antiperovskite Sc3InN
functional: DFT-PBE
mean atomic volume: 17.9 Å³ per atom
expt.: volume = 17.60 Å³/atom (diffraction)

rutile hafnium(IV) oxide, ε_biax = -3% in the (001) plane
functional: DFT (LDA)
mean atomic volume: 11.6 Å³ per atom
expt.: unstrained HfO2 (P21/c): volume = 11.53 Å³/atom (diffraction)

tungsten(VI) sulfide (P4/ncc)
functional: DFT-PBEsol
mean atomic volume: 24.1 Å³ per atom

S3 Sn2 Te1 (C2), at 0.5 GPa
functional: DFT-PBEsol
mean atomic volume: 28.7 Å³ per atom